hexagonal TiReSe4 in P-6m2, at 1.5 gigapascals / LDA / electronic density of states near the Fermi level (within about 0.2 eV): 0.778 states/eV per atom / largest on-site spin moment: 0.000 μ_B
Tl3AsS3 in R3m, +2% biaxial strain in the (11-20) plane / rSCAN / electron effective mass m*: 0.36 m₀
trigonal In2GaAs2Sb in P3m1 / WC / atomic volume: 28.9 Å³ per atom
Mn2Co2N in Cmmm, +0.5% uniaxial strain along [100] / PBEsol / net magnetic moment μ: 1.40 μB/atom
PbGe in P-3m1 / SCAN / atomic volume: 31.7 Å³ per atom
osbornite (titanium nitride), under +4.5% shear between [001] and [110] / PBE / electronic density of states near the Fermi level (within about 0.2 eV): 0.426 states/eV per atom / Fermi-surface average of v_F: 6.916 10⁵ m/s / strain energy: 9.938 meV per atom / τ: 7.400 GPa
trigonal RhRu2Ag in P3m1 / AM05 / electronic density of states near the Fermi level (within about 0.2 eV): 1.062 states/eV per atom / Fermi-surface average of v_F: 3.640 10⁵ m/s
trigonal WMo3S7Se in P3m1, uniaxially strained by -1.5% along [1-100] / GFN1-xTB (tight binding) (remark: doubtful: it relaxed to a cell whose proportions differ from the given one's by over 8%) / atomic volume: 17.6 Å³ per atom
cubic barium metaplumbate / r2SCAN+D3(BJ) (remark: doubtful) / electronic density of states near the Fermi level (within about 0.2 eV): 0.123 states/eV per atom
hexagonal Sc2InGaO6 in P-6m2 / PBE / directionally averaged hole effective mass (harmonic mean): 1.276 m₀
orthorhombic Cs2Sn2Cl3Br3 in Pmmm / PW91 / electron effective mass m*: 0.12 m₀
HfReS2Se2 in P3m1 / PBE (remark: doubtful: it includes the strain energy of another functional's geometry) / heat of formation: -0.72 eV atom⁻¹
tetragonal Cs2SnGeBr6 in P4/m, +2.4% biaxial strain parallel to (100), zero out-of-plane strain / PBEsol / calculated E_g (direct): 0.407 eV; vs expt.: unstrained Cs2SnGeBr6 (alloy, Pm-3m): band gap 1.9 eV (diffuse reflectance)
orthorhombic Ti3VO8 in Cmmm, +2.4% biaxial strain parallel to (001), zero out-of-plane strain / PBEsol / net magnetic moment μ: 0.08 μB/atom
rhombohedral Ga4C3 in R-3m / PET-OMAD-S (machine-learned potential) / atomic volume: 12.3 Å³ per atom
cubic GdPd3 in Pm-3m / r2SCAN / Fermi-surface average of v_F: 5.753 10⁵ m/s / largest on-site spin moment: 6.821 μ_B